Calculated properties

## Sc2AuIn in P4/mmm
SG4 results
density of states within about 0.2 eV of the Fermi level: 0.801 states/eV per atom

## AgGa2PTe2 in I-4m2
rMGGAC results
remark: doubtful
mean electron effective mass: 0.15 electron masses

## Sr2ScNbO6 in Fm-3m, on the lattice of Ba2ScNbO6
r²SCAN results
lowest optical phonon at the zone centre (negative if imaginary): -130.3 cm⁻¹

## Sc2CdO4 in R3m
LDA results
volume: 13 Å³ per atom

## BeZn2O3 in Imm2
r2SCAN+D3(BJ)-ATM results
calculated band gap: 2.3 eV

## ordered Ba0.5Ca0.5 in P-3m1
WC results
remark: doubtful
mean Fermi velocity: 2.349 10⁵ m/s

## ordered Sc0.5Al0.5N in Pmmn
rSCAN results
volume: 10 Å³ per atom

## Ag2CdGeS2Se2 in Fmm2, on the lattice of Ag2CdSiS2Se2
r²SCAN results
calculated band gap: 0.6 eV

## TaWSi2 in Pm, on the lattice of TaWAl2
LDA results
density of states within about 0.2 eV of the Fermi level: 0.601 states/eV per atom
mean Fermi velocity: 3.630 10⁵ m/s

## VRh in Cmmm
PET-OMAD-S (machine-learned potential) results
volume: 13 Å³ per atom
observed: VRh (P4/mmm): volume 13.58 Å³/atom (diffraction)

## ordered In1.5Al0.5AsBi in Fmm2
GGA-PBEsol results
formation energy: 0.0 eV per atom

## ordered GaSi0.75Ge0.25Te in Cm
r2SCAN+rVV10 results
density: 4.876 g/cm³
mean distance to the nearest neighbour: 2.478 Å
lattice constant a: 23.38 Å
lattice constant b: 4.002 Å
lattice constant c: 6.921 Å
β of the conventional cell: 95.66 °